Calculated properties

Q: What does r²SCAN give for AsBr₂Cd₄Sb (space group I-4)?
A: The mean atomic volume is 33 Å3/atom.

Q: What does HSE06 give for AsC₂SbTa₄ (space group P-6m2)?
A: The mean atomic volume is 15 Å3/atom.

Q: What does EAM (force field) give for TaAl (space group P-6m2) (remark: doubtful: it relaxed to a cell whose proportions differ from the given one's by over 8%)?
A: The mean atomic volume is 18 Å3/atom.

Q: What does HSE06 give for P₂SiSr (space group I-42d)?
A: The mean atomic volume is 23 Å3/atom.

Task: estimate the PET-OMAD-S (machine-learned potential) result for Hf₃O₈Ti (space group P-43m).
Answer: mean atomic volume 11 Å3/atom

Q: What does vdW-DF3-opt1 give for AsBrS (space group P2₁/m)?
A: The mean atomic volume is 25 Å3/atom.

Q: What does PET-OMAD-S (machine-learned potential) give for SnSi2Ge2 (space group Cm)?
A: The mean atomic volume is 24 Å3/atom.

Q: What does LDA give for Ge₂S₂SeSn₂Te (space group Pm)?
A: The mean atomic volume is 24 Å3/atom.

Task: estimate the BEEF-vdW result for Ag₂CdO₄Pb (space group I-42m).
Answer: mean atomic volume 18 Å3/atom

Task: estimate the PET-OMat-S (machine-learned potential) result for CoAs2 (space group P21/c) (+1% uniaxial strain along [010]).
Answer: mean atomic volume 16 Å3/atom
In experiments on unstrained CoAs2 (P21/c), the volume is 15.42 Å³/atom (diffraction).

Q: What does r²SCAN give for Ag2PbBr4 (space group C2/m)?
A: The mean atomic volume is 32 Å3/atom.

Q: What does MACE-MPA-0+D3(BJ) (machine-learned potential) give for S₅Sb₄ (space group P2₁) (remark: doubtful: it relaxed to a cell whose proportions differ from the given one's by over 8%)?
A: The mean atomic volume is 27 Å3/atom.

Task: estimate the HISS result for GaNi₂Sc₃ (space group P4/mmm).
Answer: mean atomic volume 17 Å3/atom

Q: What does PBEsol give for K4SeSO6 (space group P3m1) (-1% biaxial strain in the (0001) plane)?
A: The mean atomic volume is 18 Å3/atom.

Task: estimate the PET-OMat-S (machine-learned potential) result for AlCuNiTi (space group P6₃mc).
Answer: mean atomic volume 14 Å3/atom

Task: estimate the HSE06 result for HfIn₄Ta (space group P4/mmm) (-2% biaxial strain in the (001) plane).
Answer: mean atomic volume 22 Å3/atom